Computed values

According to r2SCAN meta-GGA, Zr3In2 (R-3m) has an enthalpy of formation of -0.3 eV per atom.
According to DFT (PBEsol), LiNaPb₂S₃ (Cm) has an atomic volume of 26 Å^3/atom.
At the BEEF-vdW level, Ba₄O₁₂RuSn₂Ti (R3̄m) shows a highest spin moment of any atom of 1.408 μ_B.
At the optB86b-vdW level, C₃Ga₂Zr₅ (R3̄m) (remark: doubtful: it includes the strain energy of another functional's geometry) shows an enthalpy of formation of -0.9 eV per atom.
According to DFT (PBEsol), Ge₅Se₃Sn₂Te₄ (Cm) (+1% (100) biaxial strain) has an E(ε) − E(0) of 1.595 meV atom⁻¹ and an average of the two in-plane principal stresses (tension taken as positive) of 1.012 GPa.
According to r2SCAN+SOC, CsLi2Cl3 (P-4m2) has a conduction-band effective mass of 0.70 m0.
According to SevenNet-0 (machine-learned potential), IrRu₇ (Fm3̄m) has a longitudinal wave velocity of the polycrystalline aggregate of 4.848 km/s, a v_t (polycrystal) of 1.351 km/s and a θ_D from the mean sound velocity of 190.3 K.
According to DFT (PBEsol), triiron aluminide (I4/mmm) ((001)-plane biaxial strain: -3%, cell clamped out of plane) has a mean NN distance of 2.398 angstrom, a minimum distance from Al to its nearest neighbors of 2.394 angstrom and a first-shell Al bond distance (max.) of 2.410 angstrom.
According to HSE06+D3, C₅H₇Cl₂N₅ (Pnma) has a calculated E_gap of 4.0 eV.
According to r2SCAN+D3(BJ), C22H18Cl2N2Pd (P-1) (at 6 GPa) has a first-shell Pd bond distance (max.) of 1.997 angstrom and a volume change of -19.10 %.
According to HSE06 hybrid DFT, CoIn₂ (Fddd) (P = 7.5 GPa) has a DOS near E_F (about ±0.4 eV) of 0.444 states/eV per atom.
According to DFT (PBEsol), Au (Cmcm) has a DOS near E_F (about ±0.2 eV) of 0.300 states/eV per atom, a mean Fermi velocity ⟨v_F⟩ of 12.42 10⁵ m/s, a Hill shear modulus of 28.22 GPa, a Young's modulus E in the Hill approximation of 80.27 GPa, a Poisson's ratio (Voigt–Reuss–Hill average) of 0.422 and a longitudinal wave velocity of the polycrystalline aggregate of 3.307 km/s. Experiment gives Au (fcc, Fm-3m) a shear modulus of 28 GPa (polycrystal) and a Young's modulus of 80 GPa (293 K). Experiment gives Au (phase not stated) a Poisson's ratio of 0.42 (298 K, 99.8% purity) and a longitudinal speed of sound of 3.24 km/s (hard drawn, isotropic).
According to revTPSS, AlCaGePd (R3m) has a DOS near E_F (about ±0.2 eV) of 0.521 states/eV per atom and a mean Fermi velocity ⟨v_F⟩ of 5.054 10⁵ m/s.
At the LAK level, GaHgIr₂ (P4₂/mmc) shows a DOS near E_F (about ±0.4 eV) of 0.398 states/eV per atom.
According to r2SCAN meta-GGA, Ca2CuO3 (Immm) (at 5 GPa) has an atomic volume of 12 Å^3/atom. In experiments on Ca2CuO3 (Immm) at ambient pressure, the volume is 12.56 Å³/atom (diffraction).
According to r2SCAN meta-GGA, Ba₂InP₂ (Cmc2₁) (+1% (001) biaxial strain) has a cell parameter a of 4.375 angstrom, a unit cell dimension b of 16.70 angstrom, a lattice parameter c of 8.970 angstrom, a D_calc of 4.574 g/cm³, a mean NN distance of 2.878 angstrom and a minimum distance from P to its nearest neighbors of 2.597 angstrom.